formula & symmetry & case & functional & V/N [Å3/atom] & observed \\
\hline
Ta2WSiC4 & P3m1 & - & DFT-HSE06 & 12.7 & - \\
HfZr2Cu & P4/mmm & +1.6% equibiaxial strain in (001) & r2SCAN+SOC & 20.2 & - \\
L12 AuCu3 & Pm-3m & - & EAM (force field) & 13.2 & volume 13.08 Å³/atom (diffraction) \\
Sc6Bi3TeSe2 & C2/m & - & TM & 23.9 & - \\